monoclinic Sc4In3N7 (space group C2/m, monoclinic), -2% strain applied along the [010] axis by HSE -> calculated min. direct gap 2.921 eV
ε-Ag3Sn (space group Pmmn), +4.5% biaxial strain in the (010) plane by GGA-PBEsol -> average volume per atom 19.1 Å³/atom [observed: unstrained Ag3Sn (Pmmn): volume 18.49 Å³/atom (diffraction)]
In2WO6 (space group P42/mnm), +2% biaxial strain in the (001) plane, other dimensions held by GGA-PBE -> calculated electronic band gap 1.41 eV
orthorhombic AlVO4 (aluminum vanadate) (space group Cmmm, orthorhombic), lattice parameters set to GaVO4 values by GGA-PBE -> calculated electronic band gap 0.39 eV
tetragonal CsRb (space group P4/mmm, tetragonal), (100)-plane biaxial strain: +1% by GGA-PBE -> cell parameter along the c axis 7.420 Å, ρ 1.727 g/cm³, average nearest-neighbor distance ⟨dNN⟩ 5.283 Å, minimum distance from Rb to its nearest neighbors 5.283 Å, longest Rb bond length in the first coordination shell 5.357 Å, relative change in the (100) interplanar spacing -0.399 %
cubic Ga4As (space group P-43m, cubic) by DFT-LDA -> wavenumber of the lowest-lying optical phonon at the Brillouin zone centre (negative if imaginary) -59.73 1/cm
monoclinic BiSbS3 (space group Cm, monoclinic) by PBE+D3(BJ) -> E_form -0.40 eV/atom
trigonal MgZnO2 (space group P3m1, trigonal), (10-10)-plane biaxial strain: -1% by GGA-PBE (remark: doubtful) -> directionally averaged hole effective mass (harmonic mean) 0.765 mₑ
orthorhombic TaTiSi2 (space group Cmmm, orthorhombic), (010)-plane biaxial strain: +1.6% by DFT-LDA -> wavenumber of the lowest-lying optical phonon at the Brillouin zone centre (negative if imaginary) 38.37 1/cm
monoclinic GaAlO3, +3% strain applied along the [010] axis by PBE0@PBE -> calculated min. direct gap 5.553 eV [observed: GaAlO3 (alloy, R-3c): band gap 6.45 eV (film, XPS energy-loss onset)]
KLaSn2O6 (space group P4/mmm) by GGA-PBEsol (remark: without LO-TO splitting) -> highest phonon wavenumber at q = 0 (without LO–TO splitting) 732 1/cm
orthorhombic AlSb (aluminum antimonide) (space group Pmmn, orthorhombic), (100)-plane biaxial strain: -0.8% by GGA-PBEsol (remark: without LO-TO splitting) -> highest phonon wavenumber at q = 0 (without LO–TO splitting) 232 1/cm [observed: unstrained AlSb (F-43m): highest zone-centre phonon 319 cm⁻¹ (infrared reststrahlen reflectivity)]
rhombohedral BaNi2Sb2O8 (space group R3, rhombohedral) by CHGNet 0.3.0 (machine-learned potential) -> bulk modulus 27 GPa
2H-gallium arsenide, -0.75% strain applied along the [0001] axis by GGA-PBEsol -> wavenumber of the lowest-lying optical phonon at the Brillouin zone centre (negative if imaginary) 51.61 1/cm
fluorite-type SiO2 (space group Fm-3m) by WC -> calculated electronic band gap 2.06 eV [observed: SiO2 (phase not stated): band gap 9.0 eV (indirect)]
tetragonal SnGeO2 (space group P4/nmm, tetragonal), (001)-plane biaxial strain: +4.5% by r2SCAN+rVV10 (remark: without LO-TO splitting) -> highest phonon wavenumber at q = 0 (without LO–TO splitting) 510 1/cm